Computed values

With HSE, we obtain for MnS2 (manganese disulfide) in #164 a net spin moment of 1.0 μ_B/atom.
Calculations on Co2 Cu3 Pt1 in #38 with EAM (force field) yield a θD from the mean sound velocity of 314.9 K.
With r²SCAN, we obtain for Cu1 Ga1 Ta4 in #97 an average DOS within approximately ±0.4 eV of the Fermi level of 0.654 states/eV per atom.
Calculations on ordered NiZr0.5Ti0.5 in #6 (superlattice with 3/3 periodicity) with GGA-PBEsol yield a crystallographic density Dx of 7.210 g/cm3, an average nearest-neighbor distance of 2.532 Å, a unit cell dimension a of 3.111 Å, a unit-cell parameter b of 11.88 Å, a lattice constant c of 5.033 Å and an interaxial angle β in the conventional cell of 107.6 °.
With EAM (force field), we obtain for Ag3 Al2 Cu3 in #11 (superlattice with 2/2 periodicity) an average volume per atom of 15 Å^3/atom.
Calculations on Ba2 Mg1 S4 Sr1 in #10 with GLLB-SC yield a conduction-band effective mass of 0.48 m_e.
Calculations on Ag1 Al2 Cu1 O4 in #166 (superlattice with 1/1 periodicity) with GGA-PBEsol yield a bulk modulus K of 177 GPa.
Calculations on AmOBr (americium oxybromide) in #129 with GGA-PBEsol yield an average volume per atom of 20 Å^3/atom. As measured, it has a volume of 20.20 Å³/atom (diffraction).
With GGA-PBEsol, we obtain for Al1 Ga1 Mg1 Se4 in #16 (superlattice with 1/1 periodicity) a conduction-band effective mass of 0.19 m_e.
With optPBE-vdW, we obtain for TiPd2 in I4/mmm an average DOS within approximately ±0.4 eV of the Fermi level of 0.666 states/eV per atom.
Calculations on BaAgSb in P63/mmc with GGA-PBEsol yield an average volume per atom of 30 Å^3/atom. Experiment gives it a volume of 30.99 Å³/atom (diffraction).
Calculations on Lu1 N4 Ta2 Y1 in #187 (superlattice with 2/2 periodicity) with r2SCAN+rVV10 yield an average DOS within approximately ±0.4 eV of the Fermi level of 0.031 states/eV per atom.
Calculations on Ag1 Al2 La1 Pd1 Pt1 in #13 (superlattice with 2/2 periodicity) with r²SCAN yield an average DOS within approximately ±0.4 eV of the Fermi level of 0.485 states/eV per atom.
With r²SCAN, we obtain for Al1 Au4 Ga1 Mg2 in #164 (superlattice with 1/1 periodicity) a theoretical band gap of 0.0 eV.
Calculations on Mg3 S1 Se1 Te2 Zn1 in #6 (superlattice with 2/2 periodicity) with r2SCAN+D4 yield a conduction-band effective mass of 0.24 m_e.
Calculations on α-tin monoxide with rev-vdW-DF2 yield an average volume per atom of 18 Å^3/atom. Experimentally, it has a volume of 17.46 Å³/atom (diffraction).
With PET-OMat-S (machine-learned potential), we obtain for MoPd3 in I4/mmm a bulk modulus K of 207 GPa.
With r²SCAN, we obtain for As1 Te1 Y1 in #62 a unit cell dimension a of 18.40 Å, a unit-cell parameter b of 4.052 Å, a lattice constant c of 4.129 Å, a crystallographic density Dx of 6.286 g/cm3, an average nearest-neighbor distance of 2.897 Å and an average distance from Y to its 9 nearest neighbors of 3.144 Å.
With HSE, we obtain for As1 H1 Sr1 in #160 a reciprocal of the direction-averaged inverse hole effective mass of 0.273 m_e.
Calculations on Al1 Ni1 Pd1 Ti1 in #216 with TM yield a theoretical band gap of 0.0 eV.
With AM05, we obtain for MnCu4ZnIn2 in P4/mmm (remark: doubtful: it includes the strain energy of another functional's geometry) a heat of formation of 0.1 eV/atom.
With r²SCAN, we obtain for As1 P1 Rb2 Zn2 in #187 (superlattice with 1/1 periodicity) a conduction-band effective mass of 0.12 m_e.
With SCAN+rVV10, we obtain for C2 Ga1 In1 V4 in #187 (superlattice with 3/3 periodicity) an average DOS within approximately ±0.4 eV of the Fermi level of 0.609 states/eV per atom.
Calculations on α-cristobalite GeO2 in P41212 with GLLB-SC yield a reciprocal of the direction-averaged inverse hole effective mass of 3.207 m_e.